{"formula": "tetragonal YPd₂Zn₄", "sg": "P4₂/mnm, No. 136", "xc": "r2SCAN meta-GGA", "density of states at the Fermi level [per eV per atom]": 0.34}
{"formula": "orthorhombic (NH₄)₂FeF₅·H₂O", "sg": "Pbcn, No. 60", "lab value": "volume 8.93 Å³/atom (diffraction)", "xc": "r2SCAN+U+rVV10", "volume [Å³/atom]": 8.7}
{"formula": "YRuRhP2", "sg": "I-4m2", "xc": "r2SCAN meta-GGA", "n(Y 4d) per atom summed over filled states": 2.2, "yttrium 4d band centre (filled states only, Fermi level at zero) [eV]": -3.45, "n(Ru 4d) per atom summed over filled states": 7.5, "ruthenium 4d band centre (filled states only, Fermi level at zero) [eV]": -3.21, "n(Rh 4d) per atom summed over filled states": 8.3, "rhodium 4d band centre (filled states only, Fermi level at zero) [eV]": -3.82}
{"formula": "monoclinic BaVO₃", "sg": "Cm, No. 8", "xc": "r2SCAN+U", "magnetic moment [μB per atom]": 0.20}